Within PET-OMat-S (machine-learned potential), MgTi2Rh3 (P4/mmm) is found to have an elastic constant C44 of 62.83 GPa, a ν_VRH of 0.373, an aggregate compressional wave velocity V_P of 4.952 km/s, a polycrystalline transverse sound velocity of 2.229 km/s and a Debye temperature from elastic constants of 302.6 K.

Within WC, Cs2AuBr (R3m) (in the unit cell of Cs2AuI) is found to have a computed lowest direct band-gap energy E_dir of 3.150 eV.

Ta2AlCo5 (C222) was studied in PBEsol, where its V/N equals 12.2 Å³/atom.

Within r2SCAN, SrV2O6 (C2/m) is found to have an ε(0) of 21.9.

Within r2SCAN, alpha-GeTe (at a pressure of 0.5 GPa) is found to have a lowest zone-center optical phonon frequency (negative if imaginary) of 102.5 cm-1, a mean κ_lat (T = 300 K) of 3.637 W/m·K, a κ_ph ∥ c at 300 K of 2.248 W/m·K and a mean phonon thermal conductivity κ_ph at 300 K, excluding phonon-isotope scattering of 3.745 W/m·K. In the lab, GeTe (R3m) shows a thermal conductivity of 3 W/(m K) (1e+21 carriers per cm³, 300 K, lattice part, pristine, p-type). In the lab, GeTe (rhombohedral, R3m) shows a thermal conductivity of 3.37 W/(m K) (polycrystal, 7.8e+20 carriers per cm³, 298 K, lattice part).

Ag3PO4 (R3c) was studied in r2SCAN (remark: without LO-TO splitting), where its top zone-centre optical mode equals 1002 cm-1.

Hg2OTe (Cm) was studied in HSE06 (remark: doubtful: it includes the strain energy of another functional's geometry), where its enthalpy of formation equals -0.12 eV per atom.

TiNbVBi (I4/mmm) was studied in OFR2, where its D(E) averaged from about 0.4 eV below to about 0.4 eV above E_F equals 0.801 states/eV per atom and its E_mix (ref. Ti2VBi and Nb2VBi, both P4/mmm) equals -3.636 meV atom⁻¹.

Rh3Pt6ZnCd2 (C2/m) was studied in MACE-MPA-0 (machine-learned potential), where its polycrystalline transverse sound velocity equals 2.142 km/s and its Debye temperature from elastic constants equals 287.1 K.

gamma-Si3N4 (Fd-3m) (+1% biaxial strain in the (111) plane) was studied in r2SCAN, where its V/N equals 8.4 Å³/atom. In the lab, unstrained Si3N4 (P63/m) shows a volume of 10.39 Å³/atom (200 K, diffraction).

Within PBEsol+D3(BJ), MgHgZn2Te4 (P3m1) is found to have a hole effective mass (harmonic mean over directions) of 0.141 mₑ.

Within r²SCAN+D3(BJ)-ATM, Pt3O8 (R-3) is found to have a V/N of 10.5 Å³/atom.

Within PET-MAD-S 1.6+D3(BJ) (machine-learned potential), Sc3Se2SF3 (R32) is found to have an enthalpy of formation of -2.91 eV per atom.

Within HISS, BiSbTe3 (Cm) is found to have a computed E_g of 0.60 eV.

Within r2SCAN, Y6AlGaC2 (Fm-3m) is found to have a computed E_g of 0.00 eV.

Within PBEsol, Li3RhO4 (Cmmm) (+2% biaxial strain parallel to (010)) is found to have a net magnetic moment μ of 0.00 μB per atom.

Within PET-MAD-S 1.6 (machine-learned potential), SrPtGe3 (Fmm2) is found to have a V/N of 20.7 Å³/atom.

Within r2SCAN, YLiAu4 (R3m) (in the unit cell of YPdAu4) is found to have a ρ_0 × λ (∥ c) of 44.15 10⁻¹⁶ Ω m².

Within r2SCAN, FeAu (P4/nmm) is found to have a lowest zone-center optical phonon frequency (negative if imaginary) of 37.70 cm-1.

Within HSE06, HfTa2WO10 (P4mm) is found to have a computed lowest direct band-gap energy E_dir of 3.265 eV.

Within PBEsol, Gd2N (R-3m) is found to have a volumetric mass density of 8.641 g/cm^3, an average nearest-neighbour interatomic distance of 2.410 Å, a unit cell dimension a of 3.482 Å, a c of 18.04 Å and a mean distance d_avg of the 3 nearest atoms from the Gd site of 2.410 Å.

Tl4SbPBi2 (I-4) was studied in MACE-MPA-0 (machine-learned potential), where its lowest zone-center optical phonon frequency (negative if imaginary) equals 15.51 cm-1.

IrAuCu2 (R3m) (in the unit cell of NiAuCu2) was studied in HSE06, where its D(E) averaged from about 0.2 eV below to about 0.2 eV above E_F equals 0.460 states/eV per atom and its average electron speed at the Fermi level equals 5.926 10⁵ m/s.

Au2AgSn (P4/mmm) was studied in PET-OMat-S (machine-learned potential), where its V/N equals 19.8 Å³/atom.

Mn2FeAl (P4/mmm) was studied in PBEsol+SOC, where its D(E) averaged from about 0.2 eV below to about 0.2 eV above E_F equals 0.788 states/eV per atom, its highest spin magnetic moment among all atomic sites equals 1.832 μ_B and its largest orbital moment magnitude on any atom equals 0.038 μ_B.

Within mBEEF, Au2Al2SeS3 (P1) is found to have an electron effective mass m* of 0.36 mₑ.

Cd2MgHg2ZnS6 (Cm) (-2% biaxial strain parallel to (001)) was studied in PET-OMAD-S (machine-learned potential), where its ΔE vs. the undeformed cell equals 4.453 meV atom⁻¹ and its average in-plane normal stress (+ tensile, − compressive) equals -1.525 GPa.

Within HSE06, HfV3Ga2C2 (P3m1) (in the unit cell of HfV3Al2C2) is found to have a D(E) averaged from about 0.2 eV below to about 0.2 eV above E_F of 0.338 states/eV per atom.

Al2Pt (I4/mcm) was studied in PBEsol, where its enthalpy of formation equals -0.70 eV per atom. Experimentally, Al2Pt (Fm-3m) has a formation enthalpy of -252 kJ/mol (quoted from the de Boer and Pretorius compilations).

Within r2SCAN, Sr2NH (R3m) is found to have a computed E_g of 2.10 eV.

Within r²SCAN+rVV10, Ca5Se4Te (I4/m) is found to have a V/N of 27.0 Å³/atom.

GaAlPN (P-4m2) was studied in PET-OMAD-S (machine-learned potential), where its bulk modulus B equals 119 GPa.